Computed values

rSCAN gives AsTaO₄ in Pmn2₁ (on the lattice of SbTaO4) a calculated smallest direct gap of 2.636 eV. HSE06 hybrid DFT gives rutile (TiO₂) a calculated smallest direct gap of 3.265 eV. Experimentally, it has a smallest direct gap of 3.2 eV (rutile). PBE0@PBE gives Ba₂CaTeO₆ in I4/m a calculated smallest direct gap of 6.203 eV. PBE+D3(BJ) predicts that Ga₂AlBAs₄ in Pm (at 3 GPa) has a calculated smallest direct gap of 0.660 eV. HSEsol predicts that HfSiO₄ in P2 has a calculated smallest direct gap of 6.372 eV. DFT (PBEsol) predicts that GaAlO₃ in R3̄ (+2.4% biaxial strain in the (10-10) plane) has a calculated smallest direct gap of 3.247 eV. In experiments on GaAlO3 (alloy, R-3c), the band gap is 6.45 eV (film, XPS energy-loss onset). TPSS predicts that a sheet of BiPS3 has a calculated smallest direct gap of 1.066 eV. HSE06@PBE gives Na₆S₅O in P31m (+3.6% biaxial strain in the (0001) plane) a calculated smallest direct gap of 2.388 eV.